Calculated properties

formula & symmetry & case & experiment & method & result \\
\hline
PbMgSSe & #156 & - & - & PBE+U & me* 0.43 m_0 \\
PbGe & #119 & - & - & PET-MAD-S 1.6 (machine-learned potential) & formation energy 0.34 eV/atom \\
ZrGe2SiO8 & #5 & - & - & PBEsol & calculated min. direct gap 4.437 eV \\
CrNbS4 & Cmmm & - & - & r²SCAN & total magnetic moment per atom 0.46 μB/atom \\
indium monotelluride & #194 & - & InTe (I4/mcm): formation enthalpy -71.2 kJ/mol (298.15 K, direct synthesis in a calorimetric bomb) & PET-OMat-S (machine-learned potential) & formation energy -0.28 eV/atom \\
Pb3Zr2TiO9 & Amm2 & - & - & PBE0 & calculated min. direct gap 4.753 eV \\
Ti2PSn & #194 & keeping the Ti2BSn lattice & - & PBEsol & average DOS within approximately ±0.2 eV of the Fermi level 0.630 states/eV per atom \\
tungsten phosphide & #187 & - & - & PBEsol & average DOS within approximately ±0.2 eV of the Fermi level 0.377 states/eV per atom; Fermi-surface average of vF 6.890 10⁵ m/s \\
Zr2TiMoN4 & #119 & (001) in-plane biaxial strain of +1% & - & r²SCAN & average DOS within approximately ±0.2 eV of the Fermi level 0.558 states/eV per atom; total energy per atom referenced to zero strain 4.282 meV/atom; direction-averaged in-plane stress σip (positive for tension) 6.067 GPa \\
Li3Cd & #225 & uniaxial [111] strain of -0.75% & - & PBEsol & total energy per atom referenced to zero strain 0.169 meV/atom; uniaxial normal stress (compression negative) -0.304 GPa \\
PtSi2C2Sn & #44 & uniaxial [100] strain of -1% & - & PBE & calculated electronic band gap 0.00 eV \\
gallium telluride & - & 2D form & - & LDA & E_vac − E_CBM 3.98 eV \\